When P6/mmm ThIr5(0001) on Fd-3m Si(100) is calculated with r2SCAN+rVV10 (remark: this method failed a lab check: work of separation), the ideal work of separation is 5.04 J/m².
When P-6m2 GaSe(0001) on Cmcm BaPdS2(010), fit 2 is calculated with r2SCAN+rVV10, the ideal work of separation is 0.311 J/m², the minimum distance across the interface d_min is 3.33 angstrom and the interface dipole potential is 0.582 eV.
When Pm-3m Ti3AlN(110) deposited on R-3 BaSnF6(01-12) is calculated with r2SCAN+rVV10 (remark: this method failed a lab check: work of separation), the ideal work of separation is 3.44 J/m².
We ran r2SCAN+rVV10 on P6_3/mmc Ti(0001) deposited on R-3 NiTiO3(0001) and found that its minimum distance across the interface d_min is 1.94 angstrom.
We ran DD-RSH-CAM with spin-orbit coupling on YScO3 (yttrium scandate) (R3c) and found that its computed bandgap is 7.5 eV. In the lab, YScO3 (amorphous) shows a band gap of 6.0 eV (film).
When a (010)-oriented surface of Ni3Co (Pmma) is calculated with DFT (r2SCAN), the surface formation energy is 2.5 J/m².
When Fm-3m LiBr(100) on I-4 ZnAl2Se4(001), fit 2 is calculated with r2SCAN+rVV10 with HSE06 band edges, the valence-band edge of LiBr above that of ZnAl2Se4 is -2.19 eV and the conduction-band edge of LiBr above that of ZnAl2Se4 is 0.712 eV.
We ran r2SCAN+rVV10 on C2/m TiO(20-1) on F-43m CdSe(110) and found that its minimum distance across the interface d_min is 2.59 angstrom and its interface dipole potential is -1.54 eV.
When Fm-3m Cu(100) on top of Pm-3m KMgF3(100) is calculated with r2SCAN+rVV10 with HSE06 band edges (remark: this method failed a lab check: a barrier's change between two metals on one substrate), the Schottky barrier height for electrons is 4.13 eV and the Schottky barrier height for holes is 5.67 eV.
We ran DFT (r2SCAN) on the (11-21) surface of YMgIr (P-62m) and found that its surface formation energy is 1.2 J/m².
When GaRh4Pr (P6/mmm) is calculated with DFT (PBEsol), the G is 83 GPa and the Young's modulus E is 216 GPa.
We ran r2SCAN+rVV10 with HSE06 band edges on P6_3/mmc LiNbO2(0001) with a P4_2/mnm MgF2(100) overlayer and found that its valence-band edge of MgF2 above that of LiNbO2 is -8.74 eV and its conduction-band edge of MgF2 above that of LiNbO2 is -1.47 eV.
We ran r2SCAN+rVV10 on P-31m Li2ZrF6(10-11) deposited on Pnna BiTaO4(110) and found that its ideal work of separation is 0.814 J/m², its minimum distance across the interface d_min is 1.96 angstrom and its interface dipole potential is 1.53 eV.
We ran r2SCAN+rVV10 on P42/mnm CrO2(110) on I4/mmm Pt2Si(100), fit 2 and found that its ideal work of separation is 1.49 J/m², its minimum distance across the interface d_min is 1.66 angstrom and its Φ(CrO2) − Φ(Pt2Si) is 0.586 eV.
We ran hybrid DFT (HSE06) on rhombohedral lanthanum aluminate and found that its computed bandgap is 5.3 eV. In the lab, it shows a band gap of 5.6 eV (single crystal, optical measurement).
We ran r2SCAN+rVV10 on Pnma Co2Si(100) deposited on Fm-3m CaTe(100) and found that its minimum distance across the interface d_min is 2.53 angstrom and its interface dipole potential is 0.803 eV.